## V2Y2O7 in Fd-3m
HSE06 fit to orders, Monte Carlo results
T_C (HSE06, energy mapping): 36 K
experiment: Curie temperature = 68 K (on a bulk sample)

## MnGeO4 in Pmma, transition: Curie
HSE06 fit to orders, Monte Carlo results
remark: from a model that lacks a coupling along its rows
T_C (HSE06, energy mapping): 22 K

## CrTeI in I4_1md, transition: Curie
HSE06 fit to orders, Monte Carlo results
T_C (HSE06, energy mapping): 242 K

## vanadium(III) oxyfluoride in Pmn2_1
HSE06 fit to orders, Monte Carlo results
T_C (HSE06, energy mapping): 108 K

## Cr4CuGdS8 in F-43m
HSE06 fit to orders, Monte Carlo results
T_C (HSE06, energy mapping): 133 K

## Fe8ZnCu3O16 in P1, transition: Curie
HSE06 fit to orders, Monte Carlo results
T_C (HSE06, energy mapping): 555 K

## Mn2Be2Zn9As2Te10 in P-4m2, transition: Curie
HSE06 fit to orders, Monte Carlo results
T_C (HSE06, energy mapping): 275 K

## Mg2FeOsO6 in R3, transition: Curie
HSE06 fit to orders, Monte Carlo results
T_C (HSE06, energy mapping): 466 K

## Fe3GaO6 in Pna21, transition: Curie
HSE06 fit to orders, Monte Carlo results
T_C (HSE06, energy mapping): 317 K

## monoclinic perovskite bismuth manganese trioxide in C2/c, transition: Curie
HSE06 fit to orders, Monte Carlo results
T_C (HSE06, energy mapping): 348 K
experiment: Curie temperature = 100 K (roughly, by magnetometry, on a single crystal)

## PbFe2O4 in P1, transition: Curie
HSE06 fit to orders, Monte Carlo results
T_C (HSE06, energy mapping): 737 K
experiment: PbFe2O4 (phase not stated): Curie temperature = 708 K (sample a)

## GdCrO4 in I41/amd, couplings: orders-hse06, transition: Curie, tesla: 5
HSE06 fit to orders, Monte Carlo results
T_C (HSE06, energy mapping): 12 K
experiment: Curie temperature = 21.3 K (for Cr, of the Cr moments, by magnetisation and heat capacity)

## Fe11O16 in Pm, transition: Curie
HSE06 fit to orders, Monte Carlo results
T_C (HSE06, energy mapping): 530 K

## BiZnFe11O19 in P63mc, transition: Curie
HSE06 fit to orders, Monte Carlo results
T_C (HSE06, energy mapping): 489 K

## FeMnBO4 in Pnma, transition: Curie
HSE06 fit to orders, Monte Carlo results
T_C (HSE06, energy mapping): 182 K

## Cr8InCd3AsSe3S12 in Pm, transition: Curie
HSE06 fit to orders, Monte Carlo results
T_C (HSE06, energy mapping): 135 K